Simulation summary

Tl₂Cu₇Sn₂O₁₂ (space group C2/m) was studied in r²SCAN+U+rVV10, where its net moment equals 0.0 μB/atom. Within r²SCAN+rVV10, HfTeSe (space group C2/m) is found to have a volume of 28 Å³/atom. Within hybrid DFT (HSE06), Na₄Li₂PtAs₄ (space group P4/mnc) is found to have a computed band gap of 0.3 eV. SrCuO2 (space group Cmcm) was studied in hybrid DFT (HSE06), where its computed band gap equals 3.3 eV. In the lab, it shows a band gap of 1.42 eV (single crystal, 300 K, polarized absorption). LaPb₇ (space group P4/mmm) was studied in DFT (r2SCAN), where its volume equals 31 Å³/atom. CuPt₃O₆ (space group Cmmm) was studied in DFT (r2SCAN) (remark: the magnetic order is undecided), where its largest atomic moment equals 0.58 μB, its magnetisation equals 0.09 T, its size of the spin polarisation at Fermi level equals 45 % and its lead of parallel spins over the best other order equals -1 meV per magnetic atom. KTa₄BTe₄ (space group Ima2) was studied in DFT (r2SCAN), where its bulk modulus equals 26 GPa. Ni₈Zn₃GeSi₁₂ (space group F-43m) was studied in DFT (r2SCAN), where its mean surface energy of the equilibrium shape equals 1.39 J/m², its share of the equilibrium shape on its main form of face equals 61 %, its flatness of the equilibrium shape equals 1, its elongation of the equilibrium shape equals 1, its sphericity of the equilibrium shape equals 0.92 and its formation energy of a 5 nm particle equals -0.177 eV per atom.